Compound  Space group  Case  experimental value  Theory  Remark  Volume [Å³/atom]
SiSe2  C2221  -  SiSe2 (Ibam): volume = 28.28 Å³/atom (diffraction)  BEEF-vdW  -  29.7
Mg<sub>2</sub>In<sub>3</sub>GaO<sub>8</sub>  #166  -  -  SevenNet-0 (machine-learned potential)  -  12.7
hexagonal Rb<sub>2</sub>MnF<sub>6</sub>  -  no spin  Rb2MnF6 (P63mc): volume = 15.67 Å³/atom (diffraction)  r2SCAN meta-GGA  -  15.8
BaSrScSbO<sub>6</sub>  #146  -  -  LAK  -  13.8
NaDySSe  #160  -  -  SevenNet-0 (machine-learned potential)  -  24.5
La<sub>2</sub>RhPt<sub>3</sub>Sn<sub>4</sub>  #115  -  -  PET-OMAD-S (machine-learned potential)  -  21.9
V<sub>6</sub>AlSn  #148  -  -  GGA-PBEsol  -  14.1
Mg2LaInSi  I4mm  -  -  GGA-PBEsol  -  23.3
YNi<sub>2</sub>B<sub>2</sub>  #70  +2% uniaxial strain along [001]  -  r2SCAN meta-GGA  -  12.3
SnBr<sub>2</sub>I<sub>2</sub>  #15  at 0.5 GPa  -  r²SCAN+D3(BJ)  -  39.0
Ba<sub>6</sub>Sr<sub>5</sub>CaMg<sub>4</sub>  #12  +2% biaxial strain in the (010) plane  -  MACE-MPA-0 (machine-learned potential)  -  48.9
In<sub>2</sub>F<sub>3</sub>  #12  -  -  GGA-PBEsol  -  18.0
KAgPtF<sub>6</sub>  #149  -1% biaxial strain in the (0001) plane  -  GGA-PBEsol  -  17.6
CeIr<sub>3</sub>  #166  -1.6% uniaxial strain along [11-20]  unstrained CeIr3 (R-3m): volume = 17.65 Å³/atom (diffraction)  PET-OMat-S (machine-learned potential)  -  18.0
ordered GaSb<sub>0.5</sub>As<sub>0.5</sub>  #1  Cm order with 58% unlike pairs  -  GGA-PBEsol  -  25.5
Hf<sub>4</sub>N<sub>2</sub>AsS  #187  -  -  MACE-MPA-0 (machine-learned potential)  -  14.9
Fe<sub>2</sub>Pt<sub>5</sub>Zn  #139  no spin  -  mBEEF  -  13.3
Ti<sub>2</sub>NbSb  #40  -2.25% biaxial strain in the (001) plane  -  r2SCAN meta-GGA  -  17.6
CsVCl<sub>3</sub>  #194  +1.5% biaxial strain in the (0001) plane  unstrained CsVCl3 (P63/mmc): volume = 26.79 Å³/atom (diffraction)  N12  doubtful: the run may have ended in a false, metastable or unconverged electronic or spin state  27.5
Al<sub>2</sub>Cu<sub>3</sub>  #166  -  -  r2SCAN meta-GGA  -  13.1
SrMn<sub>2</sub>Te<sub>3</sub>  #164  -  -  GGA-PBEsol  not the ground state  27.0
β-PdCu  -  -  volume = 13.34 Å³/atom (diffraction)  PET-OMat-S (machine-learned potential)  -  13.6
NbAu  #123  -  -  r2SCAN meta-GGA  -  17.4
Ag<sub>2</sub>CuSn  #225  -  -  r2SCAN meta-GGA  -  17.5